First-principles data

Formula & Space group & Case & experimental value & Functional & Remark & Result \\
\hline
NbW intermetallic & Cmmm & - & - & PET-MAD-S 1.6 (machine-learned potential) & - & cell volume per atom 17 Å3/atom \\
Cd₄HgSe₂Te₃ & Imm2 & neutral Hg-on-Cd antisite defect (Hg_Cd) (site 2 of 4), 30-atom cell, from the pure elements & - & r²SCAN & - & formation energy E_f 0.9 eV \\
gallium aluminum nitride (GaAlN₂) & P3m1 & (112̄0)-oriented surface, 4.7 Å film & - & GGA-PBEsol & - & IP 5.5 eV \\
Ti₂AgZn intermetallic & P4/mmm & (110)-oriented surface, 4.0 Å film & - & DFT-LDA & doubtful: it includes the strain energy of another functional's geometry & surface energy σ 1.9 J m-2 \\
orthorhombic BaSi₂ & - & - & formation enthalpy -140 kJ/mol (powder, Knudsen effusion vapour pressures) & SevenNet-0 (machine-learned potential) & - & formation enthalpy -0.4 eV atom⁻¹ \\
rutile SnO₂ & P4₂/mnm & Bi on the Sn site (Bi_Sn), under +3% of biaxial strain in the (001) plane, 1 in 8 & - & DFT-LDA & doubtful & lattice constant c 3.167 Å \\
Cr3Si-type Mo₃Si & - & neutral Si vacancy (V_Si), 32-atom cell, Si-rich & - & PET-OMAD-S (machine-learned potential) & - & formation energy E_f 4.3 eV \\
WC-type NbN & P-6m2 & neutral Nb vacancy, under -0.5% of biaxial strain in the (0001) plane, 36-atom cell & - & r²SCAN & - & density of states within about 0.4 eV of the Fermi energy 0.177 states/eV per atom \\
WMoGe₂Si₂ & C2/m & (100)-oriented surface, 12.0 Å film & - & WC & - & E_vac − EF 4.5 eV \\
Sn2GeSiO8 & I-4 & neutral Ge-on-Sn antisite (4-fold site), 24-atom cell, from the pure elements & - & DFT-LDA & doubtful: it includes the strain energy of another functional's geometry & formation energy E_f 1.0 eV \\
Sc2TiSiO7 & Cm & neutral O interstitial, 33-atom cell & - & B3LYP & - & calculated largest gap near EF 5.635 eV; calculated HOMO-LUMO energy gap ΔEHL 5.635 eV \\
B₂NP & R3m & (112̄0)-oriented surface, 8.7 Å film & - & GGA-PBEsol & - & CBM depth below vacuum 4.7 eV \\
magnesium cadmium telluride (Mg₃Cd₅Te₈) & Amm2 & - & - & GGA-PBE & - & calculated largest gap near EF 1.152 eV; calculated HOMO-LUMO energy gap ΔEHL 1.152 eV \\
magnesium zinc oxide (Mg₃Zn₂O₅) & C2/m & (100)-oriented surface, 8.6 Å film & - & DFT-LDA & - & CBM depth below vacuum 4.3 eV \\
strontium silver antimonide (SrAg₄Sb₂) & R3̄m & - & - & WC & - & density of states within about 0.4 eV of the Fermi energy 0.172 states/eV per atom \\
baddeleyite TiO₂ & - & (001)-oriented surface, 12.3 Å film & TiO2 (P42/mnm): ionisation energy 7.36 eV (single crystal, (001) face, photoelectron spectroscopy) & GGA-PBEsol & - & IP 7.6 eV \\
3R-MoS₂ & R3m & free-standing 2D crystal, 2 layers & - & non-SCC DFTB+LJ (tight binding) & - & calculated E_gap 2.0 eV \\
YSc3InN5 & I4mm & (110) surface, 6.9 Å film & - & HSE06+D3(BJ) & - & CBM depth below vacuum 2.1 eV \\
YGaSc4N6 & P2/m & neutral N vacancy (site 2 of 4), 24-atom cell, from the pure elements & - & GGA-PBE & - & formation energy E_f 3.7 eV \\
GaAlAsSb & Cm & (010)-oriented surface, 6.3 Å film & - & GGA-PBE & - & CBM depth below vacuum 4.5 eV \\
Al2CO & P-6m2 & (11-20) surface, 5.2 Å film & - & r²SCAN+rVV10 & - & IP 5.0 eV \\
Sb₂Te₃ & Immm & (010)-oriented surface, 12.5 Å film & - & GGA-PBEsol & - & ⟨dNN⟩ 2.946 Å; slab thickness between the outermost nuclei 9.684 Å; minimum nearest-neighbour distance 2.910 Å \\
tin sulfide (SnS₂) & Fd3̄m & (001)-oriented surface, 5.3 Å film & - & DFT-LDA & doubtful: it includes the strain energy of another functional's geometry & surface energy σ 0.5 J m-2 \\
ZnSiO₃ ilmenite & - & - & - & SevenNet-0 (machine-learned potential) & - & second-order elastic constant C44 18.18 GPa; Poisson's ratio (Voigt–Reuss–Hill average) 0.367 \\